Within DFT-HSE06, a (010) slab of rubidium sodium manganese oxide Rb2NaMnO4 (P21/m) (8.9 Å thick) is found to have an electron affinity (EA) of 2.15 eV.
Within r²SCAN+rVV10, the Bi_Ta defect in B-Ta2O5 (1 in every 8 substituted) is found to have an energy of substitution of 8.22 eV.
Within DFT-r2SCAN, the V_Ti (q = 0) defect (site 3 of 3) in ZrTi3C3N (R3m) (32-site supercell) is found to have a DOS near E_F (about ±0.4 eV) of 0.192 states/eV per atom.
Within DFT-r2SCAN, the V_Po (q = 0) defect in La4PoTe3 (Pm-3m) (32-site supercell) is found to have a DOS near E_F (about ±0.4 eV) of 0.734 states/eV per atom.
A neutral Al vacancy (next to 8 Al and 4 V) in NbVAl6 (P4/mmm) (32-atom cell, from the pure elements) was studied in r²SCAN+SOC, where its formation energy E_f equals 2.37 eV.
Within PET-MAD-S 1.6 (machine-learned potential), the Cs_Ba defect (next to 12 Ba) in Ba-Sr compound Ba3Sr (P-6m2) (1 in every 27 substituted) is found to have an energy of substitution of 0.49 eV.
A (100)-oriented film of Zr-Pd-Zn compound ZrPd2Zn2 (~11 Å thick, indexed on the ordered crystal's axes, outermost Pd replaced by Pt) was studied in DFT-HSE06, where its computed bandgap equals 0.00 eV.
Within PET-MAD-S 1.6 (machine-learned potential), the Mo_W defect in hafnium tungsten titanium oxide HfWTi2O8 (P-4m2) (1 in every 4 substituted) is found to have an energy of substitution of -0.28 eV.
MnCr2S4 (P-1) was studied in v2-sregTM, where its largest single-site spin moment (m_max) equals 3.954 μ_B. In the lab, MnCr2S4 (Fd-3m) shows an ordered moment of 4.7 μB (powder, for Mn, 4.2 K, neutron diffraction).
Within SOGGA, the (110) surface of CaPb (P4/mmm) (15.1 Å film) (remark: doubtful: it includes the strain energy of another functional's geometry) is found to have a surface formation energy of 0.60 J/m2.
Within PET-OMat-S (machine-learned potential), Ba3MgZn5Sb6 (P31m) is found to have a G_VRH of 16.91 GPa, an E_VRH of 44.31 GPa, a maximum zone-centre vibrational frequency of the computational cell of 229.1 cm-1, a BaZn2Sb2–BaMg2Sb2 mixing energy (P-3m1 endmembers as reference) of 2.615 meV atom⁻¹, a polycrystalline Poisson's ratio ν (Hill average) of 0.310 and a polycrystalline longitudinal sound velocity of 3.364 km/s.
A two-dimensional (2D) nanosheet of ScSiSe3 (R-3) (2-layer slab) was studied in r²SCAN+D3(BJ), where its electron affinity (EA) equals 4.87 eV.